Within r²SCAN, As substituting for S in Tl2HSI (P4mm) (1 in 6) is found to have a substitution energy of 2.05 eV.

The neutral F vacancy in Li2WF6 (P-31m, no. 162) (27-atom cell) was studied in rVV10, where its density of states within about 0.4 eV of the Fermi level equals 0.894 states/eV per atom.

PbTe2 (Pa-3, no. 205) was studied in DFT-LDA (remark: doubtful: it includes the strain energy of another functional's geometry), where its energy of formation equals -0.12 eV/atom.

When ZrW2O8 (P213) is measured, the highest zone-centre phonon is 1030 cm⁻¹ (powder, 298 K, Raman). Within SevenNet-l3i5+D3(BJ) (machine-learned potential), ZrW2O8 (P-3m1) (remark: without LO-TO splitting) is found to have a top optical phonon of 996 cm-1.

the K2HgTe2(010) surface (C2/m, no. 12) (7.0 Å film) was studied in SG4, where its electron affinity equals 2.79 eV.

Neutral C in an interstitial position in Hf2Pt9Pd (P4/mmm, no. 123) (24-atom cell) was studied in GGA-PBEsol (remark: doubtful), where its density of states within about 0.4 eV of the Fermi level equals 0.545 states/eV per atom.

Ga2Al2BN5 (Imm2, no. 44) was studied in SCAN+rVV10 (remark: doubtful: it includes the strain energy of another functional's geometry), where its energy of formation equals -1.04 eV/atom.

Within MACE-MPA-0 (machine-learned potential), WPd3Cu2 (P4/mmm, no. 123) (remark: without LO-TO splitting) is found to have a top optical phonon of 216 cm-1.

the pyrite-type lithium superoxide(001) surface (12.0 Å film) was studied in HSE, where its work function equals 6.08 eV.

Within SCAN, Te substituting for Br (next to 2 Be) in CsBeBr3 (Cmc21) (1 in 18) (remark: doubtful: it includes the strain energy of another functional's geometry) is found to have a substitution energy of 2.76 eV.

AgCu3Al12 (Fmmm, no. 69) was studied in DFT-LDA, where its density of states within about 0.4 eV of the Fermi level equals 0.288 states/eV per atom.

the WRhPt(100) surface (I4mm, no. 107) (4.1 Å film) was studied in MS-PBEl, where its calculated band gap equals 0.00 eV.

ScTiN (Pnma, no. 62) was studied in PET-OMat-S (machine-learned potential), where its volume equals 14.3 Å³/atom.

A Nb substitutional on vanadium (site 2 of 8) in V2IrCoGe2 (Pm, no. 6) (1 in 16) was studied in PET-OMAD-S (machine-learned potential), where its substitution energy equals -0.20 eV.

Within vdW-DF3-opt1, PtTaNbS4Se2 (Cm, no. 8) is found to have a volume of 19.9 Å³/atom.

Ta5NbMo6 (Immm, no. 71) was studied in PET-OMat-S (machine-learned potential), where its volume equals 16.9 Å³/atom.